Computed values

1. TiSiO4 (space group P2): PBEsol shear modulus (Hill average) 18.71 GPa, Young's modulus (Hill average) 38.61 GPa
2. HfTa2C3 (space group I4/mmm): MACE-MPA-0 (machine-learned potential) shear modulus (Hill average) 231.0 GPa, Young's modulus (Hill average) 566.0 GPa, elastic constant C11 645.6 GPa, elastic constant C12 230.8 GPa, elastic constant C13 155.7 GPa, elastic constant C33 713.9 GPa
3. scandium nitride (ScN) (space group P6_3mc), on the lattice of InN: PBEsol shear modulus (Hill average) 52.26 GPa, Young's modulus (Hill average) 133.5 GPa, elastic constant C11 183.2 GPa, elastic constant C12 77.55 GPa, elastic constant C13 66.36 GPa
4. LiIrAl2 (space group Fm-3m): PET-OMat-S (machine-learned potential) shear modulus (Hill average) 60.74 GPa, Young's modulus (Hill average) 158.5 GPa, elastic constant C11 169.3 GPa, elastic constant C12 118.2 GPa, elastic constant C44 107.0 GPa, Poisson's ratio (Hill average) 0.305
5. B1 scandium antimonide: MACE-MPA-0 (machine-learned potential) shear modulus (Hill average) 40.40 GPa, Young's modulus (Hill average) 100.6 GPa, elastic constant C11 151.0 GPa, elastic constant C12 23.43 GPa, elastic constant C44 29.51 GPa, Poisson's ratio (Hill average) 0.246
6. Sc4YN5 (space group R-3m): PET-OMat-S (machine-learned potential) shear modulus (Hill average) 140.4 GPa, Young's modulus (Hill average) 335.8 GPa, elastic constant C11 372.9 GPa, elastic constant C12 94.49 GPa, elastic constant C13 82.94 GPa, elastic constant C33 388.9 GPa
7. Zr3Si3N8 (space group R3): PET-OMAD-S (machine-learned potential) shear modulus (Hill average) 62.14 GPa, Young's modulus (Hill average) 156.4 GPa, elastic constant C11 166.6 GPa, elastic constant C12 60.09 GPa, elastic constant C13 59.52 GPa, elastic constant C33 315.8 GPa
8. GaCuSi2O6 (space group C2/c): MACE-MPA-0 (machine-learned potential) shear modulus (Hill average) 24.80 GPa, Young's modulus (Hill average) 64.63 GPa
9. GaIn2AlO6 (space group R3): PET-MAD-S 1.6 (machine-learned potential) shear modulus (Hill average) 90.52 GPa, Young's modulus (Hill average) 236.3 GPa, elastic constant C11 359.8 GPa, elastic constant C12 170.1 GPa, elastic constant C13 121.2 GPa, elastic constant C33 294.1 GPa
10. InGaP2 (space group P-4m2), on the lattice of InGaAs2: PET-OMAD-S+D3(BJ) (machine-learned potential) shear modulus (Hill average) 33.68 GPa, Young's modulus (Hill average) 80.64 GPa, elastic constant C11 96.10 GPa, elastic constant C12 8.87 GPa, elastic constant C13 27.51 GPa, elastic constant C33 79.51 GPa
11. Rb2LiInCl6 (space group P4/mmm), on the lattice of Cs2LiInCl6: PET-OMat-S (machine-learned potential) shear modulus (Hill average) 4.81 GPa, Young's modulus (Hill average) 12.64 GPa, elastic constant C11 40.71 GPa, elastic constant C12 8.07 GPa, elastic constant C13 5.69 GPa, elastic constant C33 8.84 GPa
12. BiCd4YO4 (space group P4/mmm): SevenNet-l3i5 (machine-learned potential) shear modulus (Hill average) 17.86 GPa, Young's modulus (Hill average) 49.23 GPa, elastic constant C11 110.5 GPa, elastic constant C12 65.84 GPa, elastic constant C13 45.96 GPa, elastic constant C33 82.54 GPa
13. Sn2Cu3Ni3 (space group Pmm2): PET-OMat-S (machine-learned potential) shear modulus (Hill average) 44.44 GPa, Young's modulus (Hill average) 120.3 GPa
14. Sc2InGaO6 (space group P-3m1): SevenNet-0 (machine-learned potential) shear modulus (Hill average) 40.91 GPa, Young's modulus (Hill average) 113.2 GPa, elastic constant C11 238.8 GPa, elastic constant C12 196.9 GPa, elastic constant C13 85.89 GPa, elastic constant C33 257.8 GPa
15. WC-type molybdenum mononitride: PET-MAD-S 1.6 (machine-learned potential) shear modulus (Hill average) 113.7 GPa, Young's modulus (Hill average) 297.8 GPa, elastic constant C11 416.8 GPa, elastic constant C12 173.6 GPa, elastic constant C13 166.1 GPa, elastic constant C33 511.9 GPa [measured: MoN (P63mc): shear modulus = 190 GPa (ultrasonic sound velocities)]
16. Ba2SrZr3O9 (space group P4/mmm): rigid-ion Morse (force field) shear modulus (Hill average) 102.5 GPa, Young's modulus (Hill average) 258.5 GPa, elastic constant C11 383.1 GPa, elastic constant C12 80.08 GPa, elastic constant C13 79.12 GPa, elastic constant C33 383.6 GPa
17. Ge2BiSbTe5 (space group P1), P1 order with 56% unlike pairs: MACE-MPA-0 (machine-learned potential) shear modulus (Hill average) 12.28 GPa, Young's modulus (Hill average) 30.60 GPa, highest zone-centre vibration of the computed cell 163.7 cm⁻¹, energy relative to the Cm order -0.449 meV/atom
18. Ni4N (space group R-3m): SevenNet-0 (machine-learned potential) shear modulus (Hill average) 54.46 GPa, Young's modulus (Hill average) 153.3 GPa, energy relative to the P-43m structure -64.04 meV/atom, Poisson's ratio (Hill average) 0.408, longitudinal speed of sound in a polycrystal 6.464 km/s, transverse speed of sound in a polycrystal 2.550 km/s
19. Pd3Fe (space group P4/mmm): EAM (force field) (remark: not the ground state) shear modulus (Hill average) 54.06 GPa, Young's modulus (Hill average) 147.9 GPa, elastic constant C11 280.6 GPa, elastic constant C12 124.3 GPa, elastic constant C13 166.3 GPa, elastic constant C33 209.2 GPa
20. AlBNAs (space group P-6m2): LDA (remark: doubtful) shear modulus (Hill average) 47.65 GPa, Young's modulus (Hill average) 118.5 GPa, elastic constant C11 413.7 GPa, elastic constant C12 142.8 GPa, elastic constant C13 2.94 GPa, elastic constant C33 27.96 GPa
21. SnGe3SeTe3 (space group Cm): SevenNet-0 (machine-learned potential) shear modulus (Hill average) 15.50 GPa, Young's modulus (Hill average) 39.70 GPa
22. anti-Ruddlesden-Popper Sr4P2O: PBE shear modulus (Hill average) 33.41 GPa, Young's modulus (Hill average) 82.03 GPa, elastic constant C11 111.0 GPa, elastic constant C12 16.63 GPa, elastic constant C13 24.83 GPa
23. gallium oxide (Ga2O3) (space group R-3): CHGNet 0.3.0 (machine-learned potential) shear modulus (Hill average) 62.04 GPa, Young's modulus (Hill average) 161.6 GPa, elastic constant C11 284.5 GPa, elastic constant C12 137.1 GPa, elastic constant C13 67.12 GPa, elastic constant C33 176.4 GPa [measured: Ga2O3 (C2/m): shear modulus = 79.9 GPa (single crystal, resonant ultrasound spectroscopy); Ga2O3 (β, C2/m): Young's modulus = 261 GPa (single crystal, nanomechanical resonators)]
24. L12 Cu3Pt, on the lattice of PtNi3: EAM (force field) shear modulus (Hill average) 64.78 GPa, Young's modulus (Hill average) 175.5 GPa, elastic constant C11 245.3 GPa, elastic constant C12 179.7 GPa, elastic constant C44 101.9 GPa, Poisson's ratio (Hill average) 0.355
25. zinc-blende hafnium carbide: PBEsol shear modulus (Hill average) 21.72 GPa, Young's modulus (Hill average) 62.43 GPa, elastic constant C11 171.7 GPa, elastic constant C12 163.4 GPa, elastic constant C44 54.09 GPa [measured: HfC (Fm-3m): Young's modulus = 460 GPa; HfC (rock salt, Fm-3m): shear modulus = 179 GPa]
26. Pd5Co4Fe3 (space group Pmmm): MACE-MPA-0 (machine-learned potential) shear modulus (Hill average) 81.67 GPa, Young's modulus (Hill average) 211.5 GPa, Poisson's ratio (Hill average) 0.295, longitudinal speed of sound in a polycrystal 5.384 km/s, transverse speed of sound in a polycrystal 2.905 km/s, elastic Debye temperature 406.7 K
27. Nb7TaN8 (space group Fmm2): MACE-MPA-0 (machine-learned potential) shear modulus (Hill average) 176.1 GPa, Young's modulus (Hill average) 461.7 GPa, Poisson's ratio (Hill average) 0.311, longitudinal speed of sound in a polycrystal 8.460 km/s, transverse speed of sound in a polycrystal 4.432 km/s, elastic Debye temperature 665.2 K
28. CuRe (space group P4/mmm): PET-OMAD-S (machine-learned potential) shear modulus (Hill average) 62.48 GPa, Young's modulus (Hill average) 173.4 GPa, elastic constant C11 404.0 GPa, elastic constant C12 284.3 GPa, elastic constant C13 168.3 GPa, elastic constant C33 321.3 GPa
29. TlInSe2 (space group I4/mcm): PET-OMat-S (machine-learned potential) shear modulus (Hill average) 8.99 GPa, Young's modulus (Hill average) 23.72 GPa, elastic constant C11 32.20 GPa, elastic constant C12 13.88 GPa, elastic constant C13 11.50 GPa, elastic constant C33 67.15 GPa [measured: C11 = 42.11 GPa (single crystal, ultrasonic pulse-echo overlap), C12 = 12.59 GPa (single crystal, ultrasonic pulse-echo overlap), C13 = 8.93 GPa (single crystal, ultrasonic pulse-echo overlap), C33 = 83.54 GPa (single crystal, ultrasonic pulse-echo overlap)]
30. GaInNAs (space group R3m): MACE-MPA-0 (machine-learned potential) shear modulus (Hill average) 28.93 GPa, Young's modulus (Hill average) 76.68 GPa, elastic constant C11 129.8 GPa, elastic constant C12 52.89 GPa, elastic constant C13 42.12 GPa, elastic constant C33 125.7 GPa
31. Ti4MgZnS8 (space group F-43m): MACE-MPA-0 (machine-learned potential) shear modulus (Hill average) 27.54 GPa, Young's modulus (Hill average) 74.62 GPa, elastic constant C11 110.9 GPa, elastic constant C12 72.83 GPa, elastic constant C44 35.30 GPa, Poisson's ratio (Hill average) 0.355
32. AlNb3 (space group R-3m): MACE-MPA-0 (machine-learned potential) shear modulus (Hill average) 55.54 GPa, Young's modulus (Hill average) 150.8 GPa, elastic constant C11 271.8 GPa, elastic constant C12 136.0 GPa, elastic constant C13 132.8 GPa, elastic constant C33 240.6 GPa